Computed values

ZrOSe (P4/nmm), on the lattice of ZrOS by LDA → computed band gap E_g 0.24 eV
HfZrO4 (Pmmn), +2.25% shear strain between [010] and [100] by GGA-PBEsol → computed band gap E_g 4.11 eV
MoPt4 (I4/m), +0.5% biaxial strain in the (001) plane by HSE → computed band gap E_g 0.00 eV
CsGaS2 (R-3m, No. 166) by HSE → computed band gap E_g 2.45 eV
TiTeSe2S2 (P-1, No. 2), ε_biax = +3.6% in the (100) plane, all other strains zero by HSE03 → computed band gap E_g 0.57 eV
ordered Na0.25K0.75Br (Cmmm, No. 65) by LAK → computed band gap E_g 4.96 eV
LaRu2RhB2 (Cmmm, No. 65) by HSE → computed band gap E_g 0.00 eV
TaReSi (P-62m, No. 189) by HSE → computed band gap E_g 0.00 eV; vs measured: TaReSi (Ima2): band gap = 0 eV (a metal, no gap)
SbPS (P1, No. 1) by HSE06+D3(BJ) → computed band gap E_g 1.62 eV
Sc2LiCuO4 (R-3m, No. 166), 2/2 superlattice by HSE → computed band gap E_g 3.54 eV
Ga2AlP2N (Imm2, No. 44) by DD-RSH-CAM → computed band gap E_g 1.26 eV
NiTa2O6 (nickel tantalate) (P42/mnm, No. 136) by HSE12 → computed band gap E_g 4.88 eV
Ra2YSbO6 (Immm, No. 71), in the unit cell of Ra2YBiO6 by r²SCAN → computed band gap E_g 3.77 eV
ordered Sr0.25Ca0.75Te0.5S0.5 (Cmmm, No. 65) by rVV10 → computed band gap E_g 1.75 eV
Ru6GeSi2 (P-62m) by rVV10 → computed band gap E_g 0.00 eV
LaTeF (P4/nmm) by HSE → computed band gap E_g 1.32 eV
W2IrNi (Pmmm), on the lattice of W2IrPt by HSE → computed band gap E_g 0.00 eV
NaLiMg2B2N4 (C222) by HSE → computed band gap E_g 3.39 eV
AgBC4N4 (silver tetracyanoborate) (P-43m, No. 215), [111] axis strained uniaxially by +2.25% by RS-DDH → computed band gap E_g 8.11 eV
ordered Zn0.5Cd0.5Se0.5Te0.25S0.25 (P1, No. 1) by HISS → computed band gap E_g 2.25 eV
AgAlO2 (silver aluminum oxide) (P63/mmc, No. 194) by GGA-PBEsol → computed band gap E_g 1.57 eV; vs measured: AgAlO2 (β, cristobalite type): band gap = 2.83 eV
ZrZn2Ge (P4/mmm) by HSE → computed band gap E_g 0.00 eV
Fe6ZnGe (P4/mmm), +1.6% biaxial strain in the (001) plane, other dimensions held by LDA → computed band gap E_g 0.00 eV
Li2ScO6I (R-3, No. 148), at 8 GPa by revTPSS → computed band gap E_g 3.15 eV
Sr3BAsO3 (P63/mmc, No. 194) by LDA → computed band gap E_g 1.75 eV
Ru2NiAl3 (P-3m1, No. 164), at 7.5 GPa by HSE → computed band gap E_g 0.00 eV
HgZnCdSe3 (Cc, No. 9), [010] axis strained uniaxially by -2% by TASK → computed band gap E_g 1.31 eV
In2Si2O7 (indium pyrosilicate) (C2/m, No. 12), [010] axis strained uniaxially by -2.4% by GW (G0W0 from r2SCAN) → computed band gap E_g 5.34 eV
SnMoS3Te (P3m1, No. 156), at 4 GPa by optB88-vdW → computed band gap E_g 0.00 eV
TiSiO4 (I-4m2), on the lattice of TiGeO4 by HSE → computed band gap E_g 3.67 eV
CaTiPd2 (P4/mmm, No. 123), in the unit cell of CaTiNi2 by HSE → computed band gap E_g 0.00 eV
CdAlSbS (R3m) by DD-RSH-CAM → computed band gap E_g 1.21 eV